Ni2PtAu in Pmmm, #47 / r²SCAN / computed band gap: 0.00 eV
Co8PdS8 in Fm-3m / HSE / computed band gap: 0.00 eV
cubic diamond (carbon) / HSE / computed band gap: 5.30 eV; vs expt.: band gap = 5.47 eV (diamond, 300 K)
BaBiMgF7 in P21/c / r²SCAN / computed band gap: 5.92 eV
Ti4Au2Zn5 in P2/m, #10 / r²SCAN / computed band gap: 0.00 eV
Cu2NiSbS4 in I-42m, #121 / HSE / computed band gap: 0.00 eV
KAgTeCl6 in P312, #149 / HSE / computed band gap: 3.66 eV
AgInSnSe4 in I-4, #82 / HSE / computed band gap: 1.56 eV; vs expt.: AgInSnSe4 (tetragonal): band gap = 0.94 eV
Cu6MnWSe8 in P-4m2, #115 / HSE / computed band gap: 0.00 eV
Co(SCN)2 in C2/m / GW (G0W0 from r²SCAN) / computed band gap: 1.06 eV; vs expt.: band gap = 3.2 eV (powder, diffuse reflectance)
BaLuCuSe2S in Cmcm, #63 / r²SCAN / computed band gap: 1.21 eV
HgC4N2H4Br2 in Imma / HSE / computed band gap: 3.03 eV
K2B2S7 in C2/c / HSE / computed band gap: 3.73 eV
SrRh2Ga9 in P6/mmm, #191 / r²SCAN / computed band gap: 0.00 eV
FeSc2NpO8 in Cmmm, #65 / HSE / computed band gap: 2.45 eV
Ca6Rh2Sn in Immm, #71 / r²SCAN / computed band gap: 0.00 eV